DFT results

1. monoclinic Ga2AlN2P in Cm, #8: LAK calculated widest gap near the Fermi level 0.245 eV, calculated gap between filled and empty levels 0.245 eV
2. Ni4AgCuSn2 in P4/mmm, Sb substituting for Sn (14-fold site), 12.5% Sb: GGA-PBE lattice constant a 4.235 Å, lattice constant c 6.321 Å, mean distance from the doped site to its 14 nearest neighbours 2.842 Å, change in volume per atom 0.094 %
3. In3GaN2As2 in Cmm2: GGA-PBE density of states within about 0.4 eV of the Fermi level 0.175 states/eV per atom
4. Zr3SnS8 in P-3m1: PBE+D3(BJ) lattice constant a 7.316 Å, lattice constant c 5.726 Å, density 4.060 g/cm³, mean distance to the nearest neighbour 2.566 Å, mean spacing of the layers 5.726 Å
5. (100) orthorhombic LiSbF2Br2 surface in Pmn2_1, #31, slab thickness = 3.9 Å: GGA-PBEsol surface energy 0.1 J/m²
6. orthorhombic TaTiSi2 in Cmmm, #65, V_Ta^0, 32-atom simulation cell, with respect to the elemental phases: GGA-PBE formation energy 1.6 eV
7. orthorhombic PtPdSi2 in Pmn2_1, #31: GGA-PBE (remark: doubtful: it includes the strain energy of another functional's geometry) formation energy -0.6 eV per atom
8. orthorhombic ordered CoNiSi3.5Ge0.5 in Fmm2, #42, In_Si (site 1 of 5), 1-in-14 replacement: GGA-PBE lattice constant a 7.746 Å, lattice constant b 7.750 Å, lattice constant c 11.01 Å, mean distance from the doped site to its 4 nearest neighbours 2.509 Å, change in volume per atom 3.287 %
9. orthorhombic TaMoS4 in Pmmn, #59, isolated sheet, 1-layer slab: DFT-LDA work function 6.2 eV
10. Sr2ZnWO6 in P21/c, (010) surface, 5.6 Å film: r²SCAN (remark: doubtful: it includes the strain energy of another functional's geometry) surface energy 1.1 J/m²
11. half-Heusler ScPtSb, Sc_Sb^0, supercell of 24 atoms: r²SCAN mean outward shift of the defect site's first shell of neighbours -0.064 Å, largest shift of a host atom 0.064 Å
12. SnPbSi4C5Ge in Cm: RPBE (remark: doubtful: it includes the strain energy of another functional's geometry) formation energy 0.5 eV per atom
13. (110) face-centered cubic iridium surface, slab thickness = 4.1 Å: DFT-LDA (remark: doubtful: it includes the strain energy of another functional's geometry) surface energy 3.5 J/m²
14. cubic Cu (copper) in Fm-3m, #225: GGA-PBE density of states within about 0.2 eV of the Fermi level 0.300 states/eV per atom, mean Fermi velocity 10.87 10⁵ m/s
15. face-centered cubic silver: GGA-PBE lattice constant a 4.147 Å [observed: a = 4.09 Å (fcc, 300 K, derived from recommended density)]
16. hexagonal Pt2Sn3 in P6_3/mmc, #194, B_i^0, supercell of 30 atoms: GGA-PBEsol largest shift of a host atom 0.577 Å
17. trigonal Sn5SiGe6 in P3m1, #156: optB86b-vdW (remark: doubtful: it includes the strain energy of another functional's geometry) formation energy 0.1 eV per atom
18. (001) monoclinic PdSeS surface in P2_1/c, #14, slab thickness = 8.5 Å: GGA-PBEsol mean distance to the nearest neighbour 2.274 Å, distance between the film's outermost nuclei 6.317 Å, shortest distance between two atoms 2.046 Å
19. r-boron nitride, isolated sheet, 1-layer slab: non-SCC DFTB+LJ (tight binding) hole mass (harmonic mean over directions) 0.653 m_e
20. MgZnGa4O8 in F-43m, neutral O vacancy (next to 3 Ga and 1 Mg), 28-atom cell, from the pure elements: SevenNet-0 (machine-learned potential) formation energy 6.1 eV
21. (11-20) rhombohedral ordered Ba0.5Sr0.5F2 surface in R-3m, #166, slab thickness = 6.5 Å: GGA-PBE electron affinity 1.0 eV
22. triclinic CsZnBAs2O8 in P-1, #2: DFT-LDA density 4.268 g/cm³, mean distance to the nearest neighbour 1.716 Å, lattice constant a 7.552 Å, lattice constant b 7.820 Å, lattice constant c 8.052 Å, mean distance from As to its 4 nearest neighbours 1.704 Å
23. monoclinic ScNbS4 in P2/m, #10: PET-OMat-S (machine-learned potential) (remark: doubtful: it includes the strain energy of another functional's geometry) formation energy -1.2 eV per atom
24. trigonal ordered In0.5Ga0.5Se0.5Te0.5 in P3m1, #156, isolated sheet, 1-layer slab: DFT-LDA cleavage energy 0.0 J/m²
25. YScTa2O8 in P2, neutral Ta vacancy (site 2 of 2), 24-atom cell, from the pure elements: DFT-LDA formation energy 18.5 eV
26. monoclinic ordered GaP0.4As0.4Sb0.2 in Cm, #8: GGA-PBEsol (remark: without LO-TO splitting) highest zone-center phonon frequency 354 cm⁻¹
27. zincblende magnesium oxide: DFT-LDA calculated band gap 3.7 eV [observed: MgO (rock salt, Fm-3m): band gap 7.83 eV]
28. (11-20) rhombohedral LiVO2 surface in R-3m, #166, slab thickness = 6.9 Å: GGA-PBEsol density of states within about 0.2 eV of the Fermi level 0.529 states/eV per atom
29. trigonal ordered GaTe0.75Se0.25 in P3m1, #156, S_Se, 1-in-4 replacement: PET-OMAD-S+D3(BJ) (machine-learned potential) substitution energy -0.2 eV
30. Pt2Ni, (0001)-cut slab, thickness ≈ 13 Å, indexed as {111} in the underlying cubic cell, Rh substituted for the outermost Pt: GGA-PBEsol calculated band gap 0.0 eV
31. rhombohedral Al2Te3 (aluminum telluride) in R3, #146, V_Te^0 (site 1 of 4), supercell size: 30 atoms, chemical potential limit: Al-rich: rev-vdW-DF2 formation energy 0.7 eV
32. monoclinic H4CoO2Cl2 in C2/m, #12, Ni_Co, 1-in-4 replacement: GGA-PBEsol net spin moment of the cell 11 μB, largest spin moment on one atom 2.521 μB